First-principles data

BaCa2Zn2 [Cmmm, orthorhombic] was studied in r²SCAN, where its θ_D from the mean sound velocity equals 190.5 K.

Within HSE, Ti4TaV3Mn2 [Amm2, orthorhombic] is found to have a D(E) averaged from about 0.4 eV below to about 0.4 eV above E_F of 0.708 states/eV per atom.

Within HSE, RuGe2 [Pnnm] is found to have an incompressibility of 100 GPa.

Within r²SCAN, BAl2N3 [Cc, monoclinic] is found to have a mean atomic volume of 8.8 Å³/atom.

InGa3Te2Se2 [R3m] (+0.5% biaxial strain in the (0001) plane) was studied in HSE06+D3(BJ), where its computed E_g (direct) equals 0.733 eV, its strain energy equals 0.415 meV atom⁻¹ and its average of the two in-plane principal stresses (tension taken as positive) equals 0.485 GPa.

Within vdW-DF3-opt2, ordered Mg0.25Zn0.75S [R3m, rhombohedral] is found to have a mean atomic volume of 20.3 Å³/atom.

LiGeNO [R3m, rhombohedral] was studied in GGA-PBEsol, where its mean atomic volume equals 10.7 Å³/atom.

GaAlB2N4 [Amm2] (-2.25% biaxial strain in the (001) plane, other dimensions held) was studied in GGA-PBEsol, where its strain energy equals 16.93 meV atom⁻¹ and its average of the two in-plane principal stresses (tension taken as positive) equals -14.77 GPa.

Within GGA-PBEsol, In2AlAs2Sb [P3m1, trigonal] is found to have a formation energy of -0.15 eV atom⁻¹.

LuNaSSe [R-3m] was studied in r²SCAN, where its conduction-band effective mass equals 0.79 m₀.

ordered Sn0.75Ge0.25Se [Cm, monoclinic] was studied in LC-ωPBE, where its computed E_g (direct) equals 5.307 eV.

Within rMS-RPBEl, ZrNbN2 [P4/mmm, tetragonal] is found to have a D(E) averaged from about 0.2 eV below to about 0.2 eV above E_F of 0.443 states/eV per atom and a ⟨v_F⟩ of 8.414 10⁵ m/s.

ordered CdS0.6Se0.4 [I-4m2, tetragonal] (uniaxially strained by +2% along [001], zero transverse strain) was studied in SevenNet-l3i5 (machine-learned potential), where its softest optical mode frequency at q = 0 (negative if unstable) equals 36.99 1/cm.

Within HSE, Ga2AlP3 [P3m1, trigonal] (lattice parameters set to Ga2AlAs3 values) (remark: without LO-TO splitting) is found to have a highest phonon wavenumber at q = 0 (without LO–TO splitting) of 419 1/cm.

SrNb2Au2 [I4/mmm, tetragonal] was studied in HISS, where its computed energy band gap equals 0.00 eV.

Within HSE, NbNi2Si2 [I4/mmm, tetragonal] is found to have a formation energy of -0.66 eV atom⁻¹.

VSe [P63/mmc] (+1% uniaxial strain along [0001]) was studied in HSE (remark: not the ground state), where its mean atomic volume equals 19.5 Å³/atom. As measured, unstrained VSe (P63/mmc) has a volume of 16.59 Å³/atom (diffraction).

Within optB88-vdW, PbGe2 [Imm2, orthorhombic] (lattice parameters set to SnGe2 values) is found to have a computed energy band gap of 0.00 eV.

Within SCAN, MgTe [F-43m, cubic] is found to have a mean atomic volume of 33.6 Å³/atom. In the lab, MgTe (P63mc) shows a volume of 32.42 Å³/atom (diffraction).

InAl4As3Sb2 [Imm2, orthorhombic] was studied in GGA-PBEsol, where its direction-averaged hole mass m_h (harmonic mean) equals 0.167 m₀, its modulus of rigidity (Hill average) equals 31.59 GPa, its VRH Young's modulus equals 80.75 GPa, its Voigt-Reuss-Hill Poisson ratio ν_VRH equals 0.278 and its estimated Vickers hardness (empirical correlation) equals 4.771 GPa.

Within r²SCAN, Nb2Cu3 [Immm, orthorhombic] (lattice parameters set to Nb2Pd3 values) (remark: without LO-TO splitting) is found to have a highest phonon wavenumber at q = 0 (without LO–TO splitting) of 182 1/cm.

Within SevenNet-0 (machine-learned potential), Zr4C2SbS [P-6m2, hexagonal] (remark: without LO-TO splitting) is found to have a highest phonon wavenumber at q = 0 (without LO–TO splitting) of 403 1/cm.

Within HSE, LiLuNiSn [F-43m, cubic] ((001) in-plane biaxial strain of -2%) is found to have a computed energy band gap of 0.53 eV.

WMnIrRh [I-4m2, tetragonal] was studied in DFT-LDA (remark: not the ground state), where its magnetic moment equals 0.57 μB per atom.

Within vdW-DF3-opt1, La2AsTe [R-3m] is found to have a computed energy band gap of 0.00 eV.

ScAg2Zn3 [P6/mmm] was studied in HSEsol, where its D(E) averaged from about 0.2 eV below to about 0.2 eV above E_F equals 0.357 states/eV per atom.

Cd6Se2TeS3 [P1, triclinic] was studied in r²SCAN (remark: without LO-TO splitting), where its highest phonon wavenumber at q = 0 (without LO–TO splitting) equals 274 1/cm.

Within HSE06+D3, BSeCl [Amm2, orthorhombic] (uniaxially strained by +2% along [010], zero transverse strain) is found to have a softest optical mode frequency at q = 0 (negative if unstable) of 52.28 1/cm.

WRuRhPt [Pmmm, orthorhombic] was studied in GGA-PBEsol, where its room-temperature resistivity equals 21.6 μΩ cm.

Within HSE, Sr2GeO4 [P21/m, monoclinic] (P = 6 GPa) is found to have a computed E_g (direct) of 5.765 eV.

CoCu8 [I4/mmm, tetragonal] was studied in GGA-PBEsol (remark: without LO-TO splitting), where its highest phonon wavenumber at q = 0 (without LO–TO splitting) equals 243 1/cm.

10H-SiC [P3m1, trigonal] (P = 12 GPa) was studied in r²SCAN, where its mean atomic volume equals 9.8 Å³/atom. As measured, SiC (P3m1) at ambient pressure has a volume of 10.34 Å³/atom (diffraction).